DFT results

At the WC level, MgTiO3 in Pm-3m shows a VRH Poisson's ratio of 0.296, a longitudinal sound speed in the polycrystalline material of 9.361 km s⁻¹, a transverse wave speed cT in a polycrystalline solid of 5.035 km s⁻¹ and a Debye temperature from elastic wave velocities of 751.5 K. Experimentally, MgTiO3 (R-3) has a Debye temperature of 687 K (from elastic constants, from the density and sound velocities measured by Liebermann). Experimentally, MgTiO3 (ilmenite structure, R-3) has a longitudinal speed of sound of 8.38 km/s (polycrystal) and a transverse speed of sound of 4.49 km/s (polycrystal).
At the GGA-PBE level, C4Ta3Ti in No. 47 shows a mean atomic volume of 11.0 Å³ per atom.
At the GGA-PBEsol level, InLi4O6V in No. 8 shows a lattice parameter a of 5.593 Å, a b lattice parameter of 9.934 Å, a lattice parameter c of 4.968 Å, a ρ of 3.483 g/cm³, a ⟨dNN⟩ of 1.808 Å and a β (conventional cell) of 90.36 deg.
At the PBE+D3 level, CdO6Si2Zn in No. 8 (under biaxial strain of +0.75% in the (010) plane) (remark: doubtful) shows a hole conductivity effective mass (directional harmonic mean) of 0.872 m_e.
At the GGA-PBEsol level, MgPb3 in No. 221 (remark: doubtful) shows a mean density of states in a window of roughly ±0.2 eV centred on EF of 0.431 states/eV per atom and a mean Fermi velocity ⟨vF⟩ of 7.027 10⁵ m/s.
According to r²SCAN, Hf2O9Sr3Zr in No. 123 (under biaxial strain of -1.5% in the (001) plane) has a mean atomic volume of 13.7 Å³ per atom.
According to r²SCAN, Hf3Mo3Sn2 in No. 155 (under biaxial strain of -2.4% in the (11-20) plane) has a lattice parameter c of 8.897 Å, a ρ of 12.01 g/cm³, a ⟨dNN⟩ of 2.693 Å, a shortest bond length from Hf to its first coordination sphere of 2.595 Å, a maximum first-shell bond length around hafnium of 3.389 Å and a strain component in the direction normal to (11-20) of 2.561 %.
At the PBE+D3(BJ) level, a 2D sheet of CdCl4Mg (in-plane uniaxial ε = +2%, ⊥ shortest lattice translation, other dimensions kept constant) shows a CBM depth below vacuum of 3.54 eV.
At the GGA-PBEsol level, zinc blende indium phosphide ((001) biaxial strain, ε∥ = +2.4%, ε⊥ = 0) (remark: without LO-TO splitting) shows a maximum zone-center phonon frequency (no LO-TO splitting) of 279 cm-1. Experimentally, InP (F-43m) has a highest zone-centre phonon of 304 cm⁻¹ (at room temperature, by Raman scattering, on a single crystal).
At the GGA-PBEsol level, dhcp cobalt shows a mean atomic volume of 10.4 Å³ per atom. Experimentally, Co (Fm-3m) has a volume of 11.17 Å³/atom (diffraction).
At the PBE0@PBE level, CdBe3SSe3 in R3m shows a theoretical direct gap Eg,dir of 4.102 eV.
According to GGA-PBE, CdTe2Zn in No. 115 (under biaxial strain of -1.2% in the (110) plane) has a mean atomic volume of 32.0 Å³ per atom.